DFT results

crystal  space group  case  functional  remark  mean atomic volume [Å3/atom]  experiment
sodium lanthanum manganese oxide NaLaMn₂O₆  P4/mmm  +1.6% [110] uniaxial strain  PBEsol  not the ground state  10.7  -
PbGeH8  Amm2  -  rev-vdW-DF2  -  10.4  -
ScTaO₄ (scandium orthotantalate)  P2/c  at 10 GPa  LDA  -  10.7  -
magnesium mercury tin sulfide Mg₂HgSn₂S₅  I4/mmm  -  SevenNet-0 (machine-learned potential)  -  21.8  -
MgSnSeTe  P6̄m2  at 0.5 GPa  r2SCAN+rVV10  -  34.8  -
Se (elemental selenium)  Pbam  at 1 GPa  PBE  -  25.0  Se (P21/c) at ambient pressure: volume = 30.28 Å³/atom (diffraction)
CdPb2Te3  C2  -  rev-vdW-DF2  -  35.4  -
ordered Hf₀.₂₅Zr₀.₂₅Ti₀.₅GeSi  C222  -0.75% [010] uniaxial strain  PBEsol  -  15.7  -